Relaxed structures from a DFT study of Mn on C's site in SiC (F-43m)

They can include metastable forms and reference structures, such as a clean host or a free molecule. Learned potentials proposed many of the starting structures, and made any amorphous part.

A periodic cell (C35MnSi36, charge +1, atomic moments summing to 1.9 μB), relaxed in r2SCAN with forces of up to 0.14 eV/Å left:
72
Lattice="0 -4.3567 8.7134 8.7134 0 4.3567 -4.3567 8.7134 0" pbc="T T T"
C -1.082 3.264 1.079
Si -0.034 2.216 2.214
Si -2.187 4.363 2.205
Si -0.005 6.54 2.196
Si 2.235 -0.028 2.345
C 1.078 -1.098 3.325
C -1.075 1.08 3.261
C 3.289 1.116 3.337
C 1.108 3.265 3.256
C -1.096 5.449 3.284
C 3.256 5.465 3.284
C 1.072 7.631 3.282
Si 4.13 8.659 4.305
Si -0.004 0.006 4.391
Si 4.368 0.009 4.395
Si -2.184 2.191 4.362
Si 2.182 2.197 4.388
Si 6.497 2.198 4.36
Si -0.011 4.358 4.361
Si 4.337 4.37 4.371
Si -2.18 6.535 4.391
Si 2.139 6.524 4.367
C -1.092 3.263 5.441
C 3.265 -1.077 5.465
C 1.078 1.116 5.453
C 5.444 1.108 5.471
C 3.258 3.289 5.464
C 1.075 5.44 5.452
C 5.428 5.443 5.472
C -3.295 5.46 5.455
C 3.195 7.598 5.476
Si 4.358 -2.163 6.543
Si 2.178 0.039 6.529
Si -0.01 2.193 6.55
Si 4.348 2.199 6.548
Si -2.187 4.378 6.463
Si 2.17 4.371 6.548
Si -0.016 -2.163 6.553
Si 6.509 0.008 6.553
Si 4.347 6.552 6.555
C 5.434 -1.072 7.642
C 1.075 -1.032 7.609
C -1.103 1.096 7.628
C 3.261 1.111 7.631
C -3.284 3.263 7.623
C 1.08 3.279 7.633
C 5.439 3.277 7.639
C -1.073 5.45 7.601
C 3.251 5.462 7.637
Si 6.526 -2.159 8.727
Si 2.236 -2.002 8.677
Si -0.004 0.029 8.717
Si 4.364 0.041 8.715
Si -2.187 2.118 8.749
Si 2.168 2.19 8.72
Si 0.037 4.377 8.733
Si 4.335 4.371 8.722
Mn -2.463 4.597 8.945
C 5.424 -3.241 9.812
C 7.609 -1.075 9.819
C 3.288 -1.015 9.825
C 1.079 1.104 9.813
C 5.447 1.112 9.812
C -1.063 3.246 9.809
C 3.249 3.28 9.813
Si 4.335 -2.162 10.902
Si 2.18 0.035 10.899
Si 6.519 0.012 10.901
Si 4.339 2.186 10.891
Si 2.135 4.365 10.884
C 7.547 -3.239 11.96
C 5.422 -1.066 11.993

A periodic cell (C35MnSi36, charge +1, net moment 2 μB), relaxed in HSE06:
72
Lattice="0 -4.3567 8.7134 8.7134 0 4.3567 -4.3567 8.7134 0" pbc="T T T"
C -1.058 3.242 1.074
Si 0.106 2.07 2.07
Si -2.159 4.335 2.184
Si 2.172 4.387 2.192
Si -0.013 6.539 2.196
Si 2.282 -0.096 2.47
C -1.053 1.081 3.246
C 1.106 3.242 3.23
C -1.093 5.438 3.275
C 3.258 5.464 3.283
C 1.077 7.628 3.275
C 1.064 -1.14 3.356
C 3.32 1.123 3.353
Si -2.154 2.19 4.341
Si -0.004 4.327 4.338
Si 4.064 8.616 4.255
Si -0.016 0.009 4.385
Si 4.393 0.007 4.405
Si 2.179 2.213 4.375
Si 6.51 2.204 4.363
Si 4.342 4.372 4.371
Si -2.176 6.498 4.403
Si 2.13 6.503 4.366
C 1.08 1.124 5.438
C 1.06 5.425 5.448
C 3.265 -1.083 5.456
C 5.459 1.103 5.477
C -1.093 3.272 5.45
C 3.261 3.289 5.466
C -3.289 5.438 5.473
C 5.444 5.44 5.468
C 3.19 7.574 5.479
Si -0.018 -2.164 6.539
Si 4.351 -2.168 6.542
Si 2.178 0.055 6.504
Si -0.01 2.195 6.543
Si 4.356 2.198 6.545
Si -2.197 4.358 6.518
Si 2.166 4.368 6.549
Si 6.526 0.006 6.563
Si 4.351 6.528 6.554
C 5.432 -1.081 7.638
C 1.059 -1.001 7.572
C -1.107 1.115 7.634
C 3.262 1.11 7.626
C 1.071 3.28 7.635
C 5.449 3.274 7.63
C -1.118 5.462 7.637
C 3.254 5.453 7.64
C -3.291 3.282 7.651
Si 2.276 -1.891 8.61
Si 6.525 -2.162 8.723
Si -0.019 0.031 8.718
Si 4.383 0.056 8.716
Si -2.202 2.159 8.737
Si 2.166 2.19 8.718
Si 0.005 4.375 8.722
Si 4.347 4.359 8.717
Mn 1.693 -3.883 9.192
C 5.413 -3.246 9.798
C 7.602 -1.074 9.82
C 3.312 -1 9.827
C 1.075 1.107 9.81
C 5.46 1.131 9.809
C -1.112 3.287 9.824
C 3.251 3.278 9.805
Si 4.351 -2.155 10.904
Si 6.52 0.022 10.905
Si 4.341 2.193 10.893
Si 2.127 4.361 10.861
C 7.533 -3.237 11.932
C 5.428 -1.063 11.992

A periodic cell (C35MnSi36, net moment 1 μB), relaxed in HSE06 with forces of up to 0.17 eV/Å left:
72
Lattice="0 -4.3567 8.7134 8.7134 0 4.3567 -4.3567 8.7134 0" pbc="T T T"
C -1.05 3.234 1.075
Si 0.138 2.029 2.036
Si -2.152 4.33 2.184
Si 2.175 4.385 2.189
Si -0.021 6.545 2.192
Si 2.284 -0.018 2.426
C -1.042 1.08 3.241
C 1.109 3.231 3.223
C 1.087 -1.117 3.342
C -1.09 5.436 3.276
C 3.255 5.468 3.282
C 1.072 7.628 3.277
C 3.339 1.129 3.384
Si 4.051 8.655 4.247
Si -2.148 2.185 4.339
Si -0.002 4.32 4.335
Si -0.004 0.009 4.382
Si 4.394 0.007 4.417
Si 2.184 2.211 4.382
Si 6.506 2.208 4.359
Si 4.341 4.378 4.371
Si -2.174 6.511 4.395
Si 2.129 6.507 4.367
C 1.085 1.122 5.447
C -1.096 3.27 5.45
C 1.058 5.423 5.446
C 3.269 -1.084 5.463
C 5.466 1.105 5.483
C 3.263 3.296 5.47
C -3.29 5.447 5.469
C 5.446 5.438 5.472
C 3.184 7.576 5.469
Si 2.178 0.041 6.521
Si -0.008 2.196 6.545
Si 4.356 2.199 6.547
Si -2.2 4.37 6.524
Si 4.361 6.549 6.55
Si -0.012 -2.164 6.555
Si 4.343 -2.178 6.551
Si 6.532 0.005 6.564
Si 2.167 4.374 6.552
C 5.432 -1.078 7.638
C 1.073 -1.013 7.594
C -1.105 1.115 7.634
C 3.265 1.112 7.627
C -3.296 3.281 7.649
C 1.073 3.283 7.637
C 5.451 3.274 7.633
C -1.11 5.452 7.628
C 3.258 5.464 7.638
Si 6.524 -2.158 8.726
Si 2.233 -1.983 8.683
Si -0.012 0.026 8.718
Si 4.374 0.051 8.719
Si -2.199 2.159 8.742
Si 2.165 2.19 8.717
Si -0.013 4.381 8.722
Si 4.348 4.366 8.717
Mn 1.672 -3.966 9.168
C 5.4 -3.242 9.791
C 7.609 -1.071 9.821
C 3.304 -0.994 9.821
C 1.074 1.11 9.813
C 5.459 1.133 9.806
C -1.101 3.279 9.822
C 3.248 3.282 9.803
Si 4.335 -2.153 10.901
Si 6.521 0.026 10.903
Si 4.344 2.202 10.898
Si 2.111 4.365 10.854
C 7.497 -3.231 11.909
C 5.425 -1.056 11.99

A periodic cell (C35MnSi36, charge +4, net moment 1 μB), relaxed in HSE06 with forces of up to 0.15 eV/Å left:
72
Lattice="0 -4.3567 8.7134 8.7134 0 4.3567 -4.3567 8.7134 0" pbc="T T T"
C -1.091 3.273 1.077
Si -2.209 4.368 2.208
Si 2.167 4.403 2.189
Si -0.003 6.524 2.228
Si -0.171 2.352 2.349
Si 2.225 -0.055 2.362
C 1.06 -1.095 3.301
C -1.089 1.081 3.271
C 3.267 1.118 3.296
C 1.103 3.277 3.264
C -1.109 5.453 3.281
C 3.25 5.462 3.291
C 1.067 7.642 3.275
Si 4.176 8.659 4.316
Si -0.005 0.008 4.393
Si 4.359 0.014 4.386
Si 2.175 2.194 4.387
Si 6.497 2.188 4.365
Si 4.335 4.348 4.36
Si -0.012 4.383 4.372
Si -2.185 6.543 4.38
Si 2.143 6.536 4.366
C 1.081 1.108 5.447
C -1.078 3.258 5.432
C -3.29 5.46 5.44
C 3.249 -1.073 5.457
C 5.435 1.105 5.462
C 3.258 3.28 5.452
C 5.428 5.434 5.458
C 1.069 5.451 5.465
C 3.227 7.617 5.474
Si -2.202 4.34 6.398
Si -0.01 -2.164 6.54
Si 4.369 -2.118 6.526
Si 2.182 0.048 6.528
Si 6.502 0.014 6.543
Si 0.005 2.178 6.539
Si 4.344 2.196 6.543
Si 2.189 4.37 6.534
Si 4.344 6.535 6.546
C 1.069 -1.04 7.611
C -1.081 1.072 7.612
C 3.264 1.107 7.635
C -3.236 3.263 7.641
C 1.106 3.263 7.612
C 5.434 3.275 7.636
C -1.099 5.459 7.632
C 3.257 5.458 7.627
C 5.436 -1.071 7.654
Si 6.546 -2.158 8.717
Si 2.241 -1.95 8.652
Si 0.002 0.027 8.722
Si 4.364 0.046 8.719
Si -2.179 2.036 8.708
Si 2.187 2.184 8.723
Si 6.504 2.193 8.726
Si 0.145 4.343 8.732
Si 4.332 4.365 8.707
Mn -2.287 4.514 8.825
C 5.454 -3.239 9.817
C 7.619 -1.081 9.813
C 3.273 -1.03 9.832
C 1.069 1.121 9.81
C 5.449 1.114 9.828
C -1.102 3.265 9.776
C 3.262 3.284 9.82
Si 4.351 -2.161 10.902
Si 6.525 -0.012 10.893
Si 4.305 2.164 10.889
Si 2.161 4.361 10.897
C 7.596 -3.241 11.985
C 5.433 -1.079 11.986

A periodic cell (C35MnSi36, charge +4, net moment 5 μB), relaxed in HSE06:
72
Lattice="0 -4.3567 8.7134 8.7134 0 4.3567 -4.3567 8.7134 0" pbc="T T T"
C -1.08 3.263 1.077
Si -2.189 4.354 2.203
Si 2.167 4.393 2.193
Si 0.012 6.518 2.211
Si -0.071 2.251 2.251
Si 2.309 -0.127 2.501
C 1.052 -1.114 3.327
C -1.079 1.081 3.265
C 3.295 1.131 3.326
C 1.106 3.263 3.259
C -1.099 5.447 3.276
C 3.255 5.457 3.284
C 1.079 7.634 3.275
Si 4.032 8.576 4.223
Si -0.018 0.014 4.397
Si 4.391 0.006 4.402
Si 2.175 2.208 4.394
Si 6.497 2.202 4.369
Si -0.01 4.358 4.355
Si 4.335 4.356 4.367
Si -2.172 6.512 4.395
Si 2.132 6.504 4.357
C 1.073 1.117 5.446
C -1.089 3.266 5.442
C -3.294 5.455 5.449
C 3.261 -1.077 5.453
C 5.447 1.108 5.469
C 3.26 3.283 5.461
C 1.075 5.435 5.453
C 5.43 5.434 5.466
C 3.21 7.596 5.486
Si -2.193 4.362 6.428
Si -0.018 -2.162 6.526
Si 4.385 -2.139 6.514
Si 2.187 0.062 6.503
Si -0.007 2.192 6.545
Si 4.35 2.2 6.546
Si 2.183 4.366 6.541
Si 6.508 0.016 6.556
Si 4.344 6.52 6.553
C 5.437 -1.076 7.642
C 1.053 -1.028 7.594
C -1.097 1.098 7.627
C 3.263 1.105 7.628
C -3.293 3.278 7.637
C 1.089 3.271 7.623
C 5.441 3.275 7.634
C -1.095 5.469 7.626
C 3.255 5.455 7.635
Si 2.339 -1.835 8.55
Si 6.543 -2.156 8.718
Si -0.012 0.033 8.726
Si 4.386 0.058 8.707
Si -2.197 2.073 8.73
Si 2.178 2.186 8.716
Si 6.525 2.195 8.714
Si 0.106 4.372 8.718
Si 4.337 4.359 8.708
Mn -2.408 4.597 8.941
C 5.441 -3.236 9.81
C 7.609 -1.073 9.818
C 3.293 -1.025 9.837
C 1.078 1.107 9.806
C 5.455 1.117 9.82
C -1.103 3.28 9.824
C 3.254 3.279 9.807
Si 4.367 -2.155 10.907
Si 6.522 0.006 10.903
Si 4.316 2.162 10.87
Si 2.141 4.354 10.868
C 7.565 -3.227 11.96
C 5.432 -1.069 11.993

A periodic cell (C35MnSi36, charge +3, net moment 2 μB), relaxed in HSE06 with forces of up to 0.22 eV/Å left:
72
Lattice="0 -4.3567 8.7134 8.7134 0 4.3567 -4.3567 8.7134 0" pbc="T T T"
C -1.152 3.301 1.055
Mn 2.007 1.994 1.999
Si 2.218 -0.224 2.228
Si -0.212 2.249 2.213
Si -2.23 4.378 2.171
Si -0.004 6.521 2.167
C 3.235 1.077 3.25
C 1.098 3.281 3.239
C -1.109 5.445 3.246
C 1.074 7.631 3.246
C 1.042 -1.139 3.28
C -1.149 1.082 3.272
C 3.269 5.481 3.269
Si -0.025 0.005 4.341
Si 6.498 2.184 4.348
Si -0.046 4.373 4.345
Si 4.341 4.369 4.349
Si 2.156 6.548 4.344
Si 4.346 -0.025 4.356
Si -2.2 6.507 4.363
Si 2.154 2.214 4.458
C 3.241 -1.091 5.425
C 1.057 1.1 5.431
C 5.412 1.093 5.423
C -1.105 3.264 5.423
C 3.264 3.287 5.447
C -3.294 5.436 5.437
C 1.088 5.442 5.406
C 5.414 5.457 5.428
C 3.257 7.652 5.453
Si -0.028 -2.169 6.488
Si 2.162 0.021 6.497
Si 6.486 0.009 6.524
Si -0.027 2.189 6.533
Si 4.343 2.185 6.529
Si -2.193 4.358 6.5
Si 2.155 4.368 6.529
Si -0.002 6.538 6.491
Si 4.322 6.515 6.525
C 1.045 -1.059 7.558
C 5.413 -1.092 7.61
C -1.109 1.09 7.604
C 3.236 1.097 7.602
C -3.264 3.288 7.624
C 1.067 3.277 7.607
C 5.421 3.271 7.614
C -1.082 5.434 7.571
C 3.238 5.447 7.609
Si 2.202 -2.114 8.493
Si 6.525 -2.168 8.686
Si -0.022 0.009 8.691
Si 4.333 0.024 8.666
Si -2.196 2.155 8.694
Si 2.162 2.199 8.688
Si 6.485 2.187 8.715
Si -0.012 4.357 8.696
Si 4.33 4.361 8.696
C 5.447 -3.27 9.783
C 3.232 -1.085 9.797
C 7.597 -1.08 9.777
C 1.075 1.099 9.774
C 5.403 1.082 9.803
C -1.083 3.223 9.764
C 3.251 3.271 9.79
Si 4.454 -2.157 10.867
Si 6.524 0.01 10.87
Si 2.172 0.13 10.887
Si 4.341 2.193 10.869
Si 2.169 4.35 10.872
C 7.617 -3.242 11.98
C 5.435 -1.071 11.975
Si 4.257 4.281 12.972

A periodic cell (C35MnSi36, charge +3, net moment 4 μB), relaxed in HSE06 with forces of up to 0.21 eV/Å left:
72
Lattice="0 -4.3567 8.7134 8.7134 0 4.3567 -4.3567 8.7134 0" pbc="T T T"
C -1.16 3.303 1.06
Mn 1.901 1.994 1.907
Si -2.236 4.386 2.177
Si 0.007 6.514 2.175
Si 2.285 -0.269 2.293
Si -0.281 2.265 2.276
C 3.242 1.09 3.244
C 1.079 7.629 3.248
C 1.043 -1.127 3.281
C -1.18 1.072 3.297
C 1.063 3.284 3.258
C -1.111 5.45 3.252
C 3.267 5.471 3.266
Si 6.499 2.185 4.342
Si 4.34 4.362 4.348
Si 2.166 6.546 4.342
Si -0.032 0.008 4.353
Si 4.358 -0.018 4.354
Si 2.151 2.193 4.437
Si -0.041 4.371 4.357
Si -2.191 6.506 4.377
C 3.25 -1.085 5.425
C 1.052 1.097 5.432
C 5.414 1.099 5.422
C -1.116 3.261 5.431
C 3.258 3.279 5.438
C -3.296 5.44 5.436
C 1.097 5.448 5.404
C 5.412 5.46 5.429
C 3.262 7.657 5.45
Si -0.027 -2.168 6.495
Si 2.169 0.027 6.496
Si 6.485 0.007 6.521
Si -0.029 2.186 6.532
Si 4.339 2.187 6.527
Si -2.195 4.357 6.5
Si 2.159 4.363 6.524
Si 0.018 6.539 6.481
Si 4.322 6.521 6.521
C -1.058 5.424 7.545
C 1.05 -1.056 7.559
C 5.421 -1.091 7.601
C -1.115 1.087 7.607
C 3.244 1.098 7.604
C -3.265 3.292 7.629
C 1.069 3.273 7.604
C 5.417 3.274 7.616
C 3.242 5.448 7.604
Si 2.269 -2.097 8.436
Si 6.524 -2.17 8.683
Si -0.023 0.005 8.694
Si 4.345 0.02 8.672
Si -2.201 2.157 8.695
Si 2.163 2.197 8.685
Si 6.469 2.19 8.733
Si 0.002 4.361 8.691
Si 4.327 4.362 8.696
C 5.45 -3.273 9.778
C 3.258 -1.081 9.778
C 7.597 -1.084 9.778
C 1.069 1.1 9.77
C 5.401 1.09 9.812
C -1.083 3.232 9.762
C 3.25 3.271 9.789
Si 4.436 -2.175 10.862
Si 6.519 0.004 10.874
Si 2.168 0.12 10.875
Si 4.336 2.194 10.875
Si 2.173 4.351 10.873
C 7.62 -3.242 11.98
C 5.427 -1.08 11.97
Si 4.278 4.308 12.994

A periodic cell (C35MnSi36, charge -1, net moment 2 μB), relaxed in HSE06 with forces of up to 0.11 eV/Å left:
72
Lattice="0 -4.3567 8.7134 8.7134 0 4.3567 -4.3567 8.7134 0" pbc="T T T"
C -1.042 3.229 1.066
Si 0.158 2.004 2.004
Si -2.147 4.33 2.172
Si 2.184 4.39 2.192
Si -0.016 6.532 2.183
Si 2.213 -0.03 2.357
C -1.034 1.068 3.227
C 1.114 3.225 3.21
C 1.08 -1.135 3.341
C 3.313 1.099 3.341
C -1.087 5.428 3.268
C 3.266 5.461 3.281
C 1.078 7.616 3.267
Si -2.134 2.173 4.325
Si 0.002 4.313 4.321
Si 4.07 8.6 4.329
Si -0.001 -0.001 4.374
Si 4.385 0.002 4.389
Si 2.186 2.194 4.36
Si 6.526 2.186 4.356
Si 4.35 4.37 4.366
Si -2.172 6.5 4.385
Si 2.117 6.481 4.361
C 1.088 1.115 5.436
C -1.084 3.26 5.439
C 1.05 5.403 5.44
C 3.275 -1.094 5.452
C 5.463 1.091 5.465
C 3.265 3.281 5.457
C -3.281 5.433 5.461
C 5.448 5.434 5.463
C 3.149 7.529 5.484
Si 2.188 0.043 6.503
Si -0.004 2.183 6.541
Si 4.364 2.186 6.534
Si -2.189 4.356 6.511
Si 2.168 4.363 6.544
Si -0.007 6.525 6.545
Si 4.356 6.527 6.55
Si -0.002 -2.183 6.551
Si 6.528 -0.003 6.558
C 5.438 -1.089 7.638
C 1.085 -1.013 7.581
C -1.1 1.107 7.632
C 3.273 1.107 7.619
C -3.28 3.277 7.645
C 1.076 3.276 7.634
C 5.46 3.264 7.62
C 3.26 5.442 7.636
C -1.112 5.457 7.632
Si 6.529 -2.176 8.724
Si 2.305 -1.894 8.671
Si -0.008 0.023 8.712
Si 4.404 0.068 8.712
Si -2.197 2.167 8.737
Si 2.173 2.182 8.712
Si -0.009 4.374 8.728
Si 4.357 4.354 8.711
Mn 1.663 -3.836 9.095
C 5.415 -3.256 9.8
C 7.616 -1.087 9.822
C 3.352 -0.961 9.834
C 1.086 1.1 9.806
C 5.481 1.132 9.804
C -1.101 3.267 9.811
C 3.261 3.269 9.8
Si 4.344 -2.168 10.901
Si 6.53 0.017 10.904
Si 4.36 2.194 10.898
Si 2.138 4.354 10.863
C 7.547 -3.266 11.934
C 5.437 -1.075 11.991

A periodic cell (C35MnSi36, charge -1), relaxed in HSE06 with forces of up to 0.15 eV/Å left:
72
Lattice="0 -4.3567 8.7134 8.7134 0 4.3567 -4.3567 8.7134 0" pbc="T T T"
C -1.035 3.218 1.06
Si 0.2 1.972 1.974
Si -2.14 4.32 2.171
Si -0.024 6.544 2.181
Si 2.217 -0.039 2.385
C -1.027 1.063 3.225
C 1.121 3.221 3.203
C -1.085 5.426 3.271
C 3.261 5.463 3.275
C 1.072 7.617 3.269
C 1.088 -1.145 3.368
C 3.319 1.099 3.362
Si -2.129 2.174 4.326
Si 6.517 2.191 4.348
Si 0.007 4.305 4.321
Si 4.145 8.67 4.322
Si -0.001 -0.007 4.382
Si 4.387 -0.001 4.4
Si 2.189 2.199 4.361
Si 4.347 4.371 4.363
Si -2.169 6.497 4.401
Si 2.134 6.505 4.361
C 1.087 1.121 5.433
C -1.086 3.263 5.438
C 1.063 5.411 5.435
C 3.276 -1.091 5.46
C 5.465 1.096 5.471
C 3.265 3.286 5.46
C -3.285 5.431 5.469
C 5.447 5.431 5.466
C 3.176 7.566 5.459
Si 4.348 -2.188 6.549
Si 2.184 0.048 6.505
Si -0.009 2.189 6.54
Si 4.364 2.193 6.536
Si -2.2 4.362 6.528
Si 2.169 4.365 6.545
Si 4.366 6.554 6.541
Si 0 -2.185 6.572
Si 6.537 -0.008 6.551
C 5.44 -1.085 7.635
C 1.081 -0.988 7.571
C -1.108 1.111 7.631
C 3.273 1.114 7.618
C -3.276 3.268 7.634
C 1.074 3.277 7.633
C 5.462 3.266 7.623
C -1.101 5.449 7.619
C 3.263 5.453 7.631
Si 6.53 -2.169 8.726
Si 2.221 -1.969 8.665
Si -0.01 0.025 8.705
Si 4.383 0.05 8.711
Si -2.207 2.171 8.741
Si 2.167 2.186 8.713
Si -0.013 4.381 8.729
Si 4.355 4.358 8.713
Mn 1.731 -3.916 9.146
C 5.414 -3.251 9.795
C 7.613 -1.087 9.827
C 3.313 -0.987 9.803
C 1.076 1.105 9.807
C 5.472 1.125 9.797
C -1.098 3.268 9.813
C 3.255 3.273 9.798
Si 4.32 -2.172 10.887
Si 2.183 0.024 10.892
Si 6.524 0.015 10.9
Si 4.361 2.201 10.898
Si 2.128 4.356 10.866
C 7.521 -3.264 11.933
C 5.421 -1.073 11.982

A periodic cell (C35MnSi36, charge +2, net moment 3 μB), relaxed in DD-RSH-CAM with forces of up to 0.13 eV/Å left:
72
Lattice="0 -4.3567 8.7134 8.7134 0 4.3567 -4.3567 8.7134 0" pbc="T T T"
C -1.073 3.254 1.08
Si -0.021 2.202 2.202
Si -2.182 4.352 2.201
Si 2.175 4.394 2.19
Si -0.002 6.536 2.204
Si 2.253 -0.065 2.459
C 1.104 3.259 3.246
C -1.067 1.082 3.259
C -1.096 5.444 3.278
C 3.254 5.464 3.284
C 1.077 7.633 3.277
C 1.061 -1.126 3.351
C 3.31 1.126 3.351
Si 4.069 8.644 4.284
Si -0.012 0.007 4.395
Si 4.386 0.01 4.402
Si -2.18 2.19 4.357
Si 2.181 2.209 4.385
Si 6.497 2.201 4.363
Si -0.008 4.351 4.354
Si 4.334 4.367 4.37
Si -2.179 6.514 4.399
Si 2.134 6.514 4.367
C 1.08 1.122 5.441
C -1.089 3.264 5.441
C 3.264 -1.079 5.457
C 5.453 1.105 5.478
C 3.258 3.289 5.465
C -3.294 5.447 5.461
C 1.066 5.436 5.453
C 5.432 5.436 5.471
C 3.189 7.584 5.483
Si -0.019 -2.162 6.543
Si 4.36 -2.154 6.535
Si 2.179 0.05 6.512
Si -0.007 2.189 6.542
Si 4.349 2.197 6.547
Si -2.193 4.357 6.461
Si 2.174 4.373 6.545
Si 6.515 0.006 6.56
Si 4.346 6.538 6.556
C 5.433 -1.076 7.643
C 1.059 -1.006 7.583
C -1.102 1.1 7.627
C 3.263 1.107 7.629
C -3.292 3.268 7.635
C 1.086 3.271 7.625
C 5.442 3.273 7.635
C -1.099 5.462 7.619
C 3.253 5.459 7.637
Si 2.25 -1.903 8.638
Si 6.53 -2.157 8.723
Si -0.011 0.032 8.718
Si 4.377 0.05 8.717
Si -2.197 2.103 8.731
Si 2.174 2.186 8.718
Si 0.067 4.371 8.713
Si 4.338 4.363 8.716
Mn -2.465 4.634 8.994
C 5.426 -3.241 9.802
C 7.604 -1.073 9.821
C 3.303 -1.004 9.831
C 1.076 1.107 9.811
C 5.452 1.122 9.814
C -1.095 3.272 9.821
C 3.251 3.278 9.808
Si 4.348 -2.156 10.903
Si 6.515 0.011 10.902
Si 4.329 2.181 10.886
Si 2.135 4.363 10.87
C 7.536 -3.231 11.944
C 5.423 -1.065 11.994

A periodic cell (C35MnSi36, charge +1, net moment 2 μB), relaxed in DD-RSH-CAM with forces of up to 0.16 eV/Å left:
72
Lattice="0 -4.3567 8.7134 8.7134 0 4.3567 -4.3567 8.7134 0" pbc="T T T"
C -1.069 3.253 1.076
Si 0.084 2.092 2.094
Si -2.167 4.34 2.184
Si 2.171 4.382 2.195
Si -0.009 6.532 2.204
Si 2.302 -0.117 2.5
C 1.104 3.252 3.242
C -1.066 1.083 3.258
C -1.098 5.435 3.279
C 3.255 5.46 3.284
C 1.078 7.629 3.277
C 1.058 -1.144 3.358
C 3.326 1.129 3.356
Si 4.042 8.599 4.234
Si -2.163 2.188 4.348
Si -0.002 4.336 4.344
Si -0.018 0.013 4.383
Si 4.395 0.009 4.407
Si 2.177 2.215 4.374
Si 6.513 2.207 4.364
Si 4.341 4.369 4.371
Si -2.179 6.5 4.404
Si 2.131 6.503 4.366
C 1.077 1.128 5.437
C -1.095 3.274 5.448
C 3.263 -1.08 5.455
C 5.462 1.106 5.477
C 3.261 3.287 5.465
C -3.288 5.436 5.475
C 1.062 5.429 5.451
C 5.439 5.446 5.466
C 3.188 7.571 5.481
Si -0.02 -2.163 6.538
Si 4.357 -2.158 6.54
Si 2.176 0.058 6.502
Si -0.012 2.199 6.543
Si 4.358 2.201 6.548
Si -2.195 4.356 6.511
Si 2.17 4.367 6.548
Si 6.527 0.009 6.564
Si 4.346 6.529 6.556
C 5.437 -1.077 7.64
C 1.053 -0.998 7.564
C -1.105 1.114 7.632
C 3.262 1.111 7.626
C -3.299 3.271 7.641
C 1.073 3.278 7.634
C 5.45 3.276 7.635
C -1.108 5.471 7.63
C 3.252 5.453 7.642
Si 2.294 -1.863 8.587
Si 6.526 -2.16 8.723
Si -0.02 0.028 8.719
Si 4.383 0.055 8.716
Si -2.2 2.148 8.732
Si 2.166 2.187 8.719
Si 0.016 4.372 8.72
Si 4.345 4.359 8.717
Mn 1.739 -3.924 9.152
C 5.412 -3.247 9.796
C 7.604 -1.072 9.818
C 3.315 -1 9.832
C 1.075 1.102 9.811
C 5.455 1.127 9.812
C -1.103 3.277 9.833
C 3.249 3.278 9.803
Si 4.353 -2.153 10.905
Si 6.52 0.019 10.905
Si 4.331 2.187 10.891
Si 2.126 4.361 10.86
C 7.53 -3.233 11.926
C 5.429 -1.064 11.993

A periodic cell (C35MnSi36, net moment 1 μB), relaxed in DD-RSH-CAM with forces of up to 0.15 eV/Å left:
72
Lattice="0 -4.3567 8.7134 8.7134 0 4.3567 -4.3567 8.7134 0" pbc="T T T"
C -1.071 3.256 1.079
Si 0.073 2.094 2.096
Si -2.168 4.345 2.185
Si 2.174 4.387 2.194
Si -0.014 6.532 2.198
Si 2.303 -0.075 2.466
C 1.106 3.251 3.243
C 1.07 -1.126 3.347
C -1.065 1.083 3.26
C -1.097 5.436 3.281
C 3.255 5.462 3.287
C 1.075 7.63 3.28
C 3.326 1.129 3.37
Si 4.04 8.598 4.231
Si -0.005 4.337 4.348
Si -0.015 0.014 4.386
Si 4.392 0.012 4.415
Si -2.161 2.183 4.351
Si 2.179 2.212 4.383
Si 6.512 2.207 4.364
Si 4.34 4.37 4.372
Si -2.176 6.507 4.401
Si 2.131 6.502 4.37
C 1.078 1.123 5.443
C -1.096 3.27 5.446
C 1.064 5.428 5.45
C 3.264 -1.079 5.458
C 5.465 1.106 5.478
C 3.261 3.29 5.469
C -3.292 5.442 5.466
C 5.434 5.442 5.467
C 3.186 7.573 5.48
Si -0.015 -2.166 6.542
Si 4.353 -2.166 6.537
Si 2.179 0.053 6.51
Si -0.013 2.196 6.543
Si 4.356 2.198 6.546
Si -2.19 4.367 6.499
Si 2.167 4.372 6.548
Si 6.528 0.013 6.563
Si 4.35 6.537 6.552
C 5.435 -1.075 7.639
C 1.065 -1.012 7.583
C -1.103 1.109 7.63
C 3.262 1.114 7.626
C -3.294 3.264 7.63
C 1.069 3.282 7.636
C 5.45 3.275 7.636
C -1.105 5.468 7.614
C 3.254 5.458 7.638
Si 2.295 -1.901 8.629
Si 6.525 -2.161 8.725
Si -0.017 0.029 8.722
Si 4.38 0.061 8.716
Si -2.195 2.138 8.737
Si 2.163 2.188 8.721
Si 0.004 4.385 8.727
Si 4.342 4.364 8.717
Mn 1.744 -3.969 9.113
C 5.412 -3.242 9.799
C 7.608 -1.075 9.82
C 3.317 -0.986 9.832
C 1.077 1.102 9.814
C 5.456 1.127 9.811
C -1.1 3.265 9.831
C 3.248 3.28 9.802
Si 4.339 -2.158 10.899
Si 6.52 0.02 10.902
Si 4.332 2.185 10.889
Si 2.122 4.364 10.858
C 7.527 -3.235 11.926
C 5.428 -1.065 11.991
